{"formula": "SrTaNO2", "sg": "I4cm", "case": "neutral O vacancy, 40-atom cell", "xc": "DD-r2SCANH", "computed widest gap in the density of states around E_F [eV]": 1.604, "computed HOMO-LUMO gap [eV]": 1.495, "observed": "undoped SrTaNO2 (alloy, I4/mcm): band gap = 2.16 eV (diffuse reflectance)"}
{"formula": "cubic double perovskite GaO6Sr2Ta", "case": "P_O, 1 in 18", "xc": "DFT-PBEsol", "remark": "doubtful: the cell isn't fully relaxed", "computed widest gap in the density of states around E_F [eV]": 1.824, "computed HOMO-LUMO gap [eV]": 0.000}
{"formula": "O2Ti-II", "sg": "Pbcn", "case": "Ir_Ti, 1 in 8", "xc": "DFT-HSE06", "remark": "doubtful", "computed widest gap in the density of states around E_F [eV]": 1.471, "observed": "O2Ti (Pbcn): band gap = 3.18 eV (powder, nanostructure, valence-loss EELS and UV-VIS diffuse reflectance)"}
{"formula": "monoclinic KLuO8W2", "case": "V_Lu (q = 0), 48-atom cell", "xc": "TM", "computed widest gap in the density of states around E_F [eV]": 2.460, "computed HOMO-LUMO gap [eV]": 0.000}
{"formula": "AsHRb2Zn", "sg": "P2_1/m", "case": "V_H (q = 0), 30-atom cell", "xc": "r2SCAN0", "remark": "doubtful", "computed widest gap in the density of states around E_F [eV]": 1.699}
{"formula": "CdInSbSe", "sg": "R3m", "xc": "DFT-HSE06", "computed widest gap in the density of states around E_F [eV]": 0.403, "computed HOMO-LUMO gap [eV]": 0.403}
{"formula": "Mg2O4Si", "sg": "P-3m1", "case": "Sb_Si, 1 in 6", "xc": "DD-r2SCANH", "remark": "doubtful", "computed widest gap in the density of states around E_F [eV]": 3.496, "observed": "undoped Mg2O4Si (forsterite, Pnma): band gap = 8.7 eV (300 K, normal-incidence specular reflectance)"}
{"formula": "CuF6Y", "sg": "R-3", "xc": "DD-PBE0", "remark": "doubtful", "computed widest gap in the density of states around E_F [eV]": 5.837}
{"formula": "Ba2LaTaO6", "sg": "R-3", "xc": "DFT-HSE06", "computed widest gap in the density of states around E_F [eV]": 5.148, "computed HOMO-LUMO gap [eV]": 5.148}
{"formula": "O7V2Zr", "sg": "Pa-3", "case": "Ta_V, 1 in 8", "xc": "DFT-PBEsol", "computed widest gap in the density of states around E_F [eV]": 2.578, "computed HOMO-LUMO gap [eV]": 2.578, "observed": "undoped O7V2Zr (Pa-3): optical gap = 2.05 eV (ceramic, 298 K, UV-vis absorption)"}
{"formula": "Ba2LaO6Ru", "sg": "P-1", "xc": "vdW-DF", "remark": "not the ground state", "computed widest gap in the density of states around E_F [eV]": 0.219, "computed HOMO-LUMO gap [eV]": 0.219}
{"formula": "AgCsF6Zr", "sg": "P312", "xc": "DFT (LDA)", "computed widest gap in the density of states around E_F [eV]": 3.209, "computed HOMO-LUMO gap [eV]": 3.209}